{"formula": "KLiNb2Se6", "sg": "R3, No. 146", "xc": "GGA-PBEsol", "shear modulus (Hill average) [GPa]": 7.59, "Young's modulus (Hill average) [GPa]": 20.08, "elastic constant C11 [GPa]": 53.46, "elastic constant C12 [GPa]": 13.64, "elastic constant C13 [GPa]": 7.57}
{"formula": "Ce2ZrO6", "sg": "P-3m1, No. 164", "xc": "GGA-PBEsol", "volume [Å³/atom]": 12.3}
{"formula": "MgZnLa2In2", "sg": "Cmme, No. 67", "xc": "r²SCAN", "density of states within about 0.4 eV of the Fermi level [states/eV per atom]": 0.858, "energy relative to the Immm order [meV/atom]": 12.60}
{"formula": "anti-K2NiF4-type K4OBr2", "case": "[110] axis strained uniaxially by +2%", "xc": "r²SCAN", "volume [Å³/atom]": 31.5, "measured": "unstrained K4OBr2 (I4/mmm): volume = 31.25 Å³/atom (diffraction)"}
{"formula": "Ge4SSe6Te", "sg": "P3m1", "xc": "r2SCAN+SOC", "remark": "doubtful: it includes the strain energy of another functional's geometry", "formation energy [eV/atom]": -0.12}
{"formula": "Sr4Ca2SnGeSe8", "sg": "C2/m, No. 12", "case": "[001], [010] shear strain component = +1.2%", "xc": "GGA-PBEsol", "remark": "doubtful", "hole mass (harmonic mean over directions) [m_e]": 0.762}
{"formula": "Bi2GaS4I", "sg": "C2/m", "xc": "BLYP", "electron effective mass [m_e]": 0.39}
{"formula": "Ca2Ir3As4", "sg": "P4mm, No. 99", "xc": "r²SCAN", "density [g/cm³]": 9.247, "mean distance to the nearest neighbour [Å]": 2.596, "lattice constant a [Å]": 4.148, "lattice constant c [Å]": 9.983, "mean distance from the Ir site to its first shell of neighbours [Å]": 2.479}